{"formula": "Cu2MoTi(100) slab", "sg": "No. 31", "case": "8.8 Å film", "xc": "PBE", "⟨d_NN⟩ [angstrom]": 2.506, "film thickness measured between the outermost atomic centers [angstrom]": 7.413, "closest atom–atom distance [angstrom]": 2.424}
{"formula": "Si7C5Ge2", "sg": "No. 1", "case": "neutral V_Ge center (site 1 of 2), 28-atom cell", "xc": "PBE", "average nearest-neighbor outward relaxation at the defect site [angstrom]": -0.257, "greatest distance moved by any host atom [angstrom]": 0.366}
{"formula": "layered MnLi2O3", "sg": "No. 12", "xc": "LDA", "unit-cell parameter a [angstrom]": 4.830, "b-axis lattice constant [angstrom]": 8.351, "unit-cell parameter c [angstrom]": 4.904, "observed": "a = 4.937, b = 8.532, c = 5.03 Å (diffraction, on the paper's own axes)"}
{"formula": "Sn2CuPd(010) slab", "sg": "No. 58", "case": "3.5 Å film", "xc": "PBEsol", "remark": "doubtful", "DOS within ~0.2 eV of E_F [states/eV per atom]": 0.456}
{"formula": "TiCrN2", "sg": "No. 166", "case": "Ta_Ti center, 1 in 7", "xc": "PBEsol", "DOS within ~0.4 eV of E_F [states/eV per atom]": 0.392, "degree of spin polarisation around E_F [%]": -17.74, "total spin magnetic moment of the cell [Bohr magnetons]": 13.46, "largest local spin magnetic moment μ_spin [Bohr magnetons]": 1.835}
{"formula": "WGeSi", "sg": "No. 38", "case": "Sn_Ge center (next to 1 Ge, 4 Si and 5 W), 25% Sn", "xc": "PBEsol", "DOS within ~0.4 eV of E_F [states/eV per atom]": 0.226}
{"formula": "ordered Na0.5Li0.5MgF3", "sg": "No. 38", "xc": "r2SCAN", "volume per atom [Å³/atom]": 10.4}
{"formula": "ordered Hf0.5Zr0.5H2(010) slab", "sg": "No. 12", "case": "3.5 Å film", "xc": "PBEsol", "surface energy γ [J m⁻²]": 1.90}
{"formula": "VTaP2(010) slab", "sg": "No. 44", "case": "9.9 Å film", "xc": "optB86b-vdW", "remark": "doubtful: it includes the strain energy of another functional's geometry", "surface energy γ [J m⁻²]": 2.97}
{"formula": "IrCoGeSi", "sg": "P21", "case": "(001) surface, 14.3 Å film", "xc": "PBE", "work function Φ [eV]": 4.49}
{"formula": "CoIr2", "sg": "C2/c", "case": "(001) surface, 4.3 Å film", "xc": "r2SCAN", "remark": "doubtful", "total magnetic moment per atom [μB/atom]": 0.94}
{"formula": "GaInS3(11-20) slab", "sg": "No. 161", "case": "12.7 Å film", "xc": "PBEsol+D3", "remark": "doubtful: the cells may differ in a second way, such as a distortion that only some of them made, so their differences needn't come from the stated change", "computed minimum direct energy gap [eV]": 1.344, "observed": "bulk GaInS3 (P61): band gap 2.73 eV (imaging spectroscopic ellipsometry)"}
{"formula": "rutile HfO2", "sg": "P42/mnm", "case": "(001) surface, 8.1 Å film", "xc": "HSE06@PBE", "valence band maximum below the vacuum level [eV]": 6.48}
{"formula": "Ga3P2As", "sg": "No. 8", "case": "neutral Ga_As center (site 2 of 2), 36-atom cell, from the pure elements", "xc": "SCAN", "remark": "doubtful: it includes the strain energy of another functional's geometry", "energy of formation [eV]": 2.17}
{"formula": "TaS2", "sg": "No. 166", "case": "2D form, 1 layer", "xc": "vdW-DF-cx", "computed bandgap energy [eV]": 0.00}
{"formula": "orthorhombic ZnGeN2(100) slab", "sg": "No. 33", "case": "5.5 Å film", "xc": "PBE", "surface energy γ [J m⁻²]": 1.35}
{"formula": "Sn2GeSi2CN8", "sg": "No. 6", "xc": "PBE+D3", "remark": "doubtful: it includes the strain energy of another functional's geometry", "E_f [eV atom⁻¹]": -0.01}
{"formula": "C54 TiGe2", "sg": "Fddd", "case": "(010) surface, 4.3 Å film", "xc": "PBEsol", "computed bandgap energy [eV]": 0.00, "observed": "bulk TiGe2 (Fddd): band gap 0 eV (metallic, no gap)"}
{"formula": "ordered AlTe0.25Se0.25S0.5", "case": "2D form", "xc": "r2SCAN", "remark": "doubtful", "valence band maximum below the vacuum level [eV]": 5.66}
{"formula": "B3Al3P5As", "sg": "No. 25", "case": "neutral As_i center, 24-atom cell, from the pure elements", "xc": "PBE", "energy of formation [eV]": 3.37}
{"formula": "AlGa2P3(11-20) slab", "sg": "No. 156", "case": "3.8 Å film", "xc": "PW91", "electron affinity [eV]": 3.80}
{"formula": "ordered NiGe0.5Si0.5", "sg": "No. 26", "xc": "SevenNet-0 (machine-learned potential)", "volume per atom [Å³/atom]": 12.9}
{"formula": "GeSiN2O", "sg": "P21", "case": "(100) surface, 9.7 Å film", "xc": "RPBE", "valence band maximum below the vacuum level [eV]": 6.63}
{"formula": "rock-salt AgBr", "case": "Zn_Ag center, 1 in 16", "xc": "PBE+D3(BJ)", "remark": "doubtful: it includes the strain energy of another functional's geometry", "energy of substitution [eV]": 0.40}